Benchmark for Ba2CaOsO6 (Fm-3m)

Volume. Calculations give 15.15 Å³/atom with MACE-MPA-0 (machine-learned potential), 14.63 Å³/atom with r²SCAN, 15.03 Å³/atom with GGA-PBE, 15.41 Å³/atom with revPBE, 14.32 Å³/atom with GGA-PBEsol, 14.69 Å³/atom with rev-vdW-DF2 and 15.12 Å³/atom with PET-OMat-S (machine-learned potential). In the lab it is 14.60 Å³/atom (diffraction).

Lattice constant a. Calculations give 8.44 Å with GGA-PBE, 8.344 Å with GGA-PBEsol and 8.236 Å with LDA. Experiment gives 8.362 Å (B-site ordered cubic double perovskite, powder, 280 K, Rietveld refinement), 8.346 Å (B-site ordered cubic double perovskite, powder, 3.5 K, Rietveld refinement), 8.359 Å (diffraction) and 8.319 Å (double perovskite).

Curie-Weiss temperature. Calculations give 148 K with r²SCAN. In the lab it is -156.2 K (from a fit above 100 K, by magnetic susceptibility, on a polycrystal) and -156 K (double perovskite).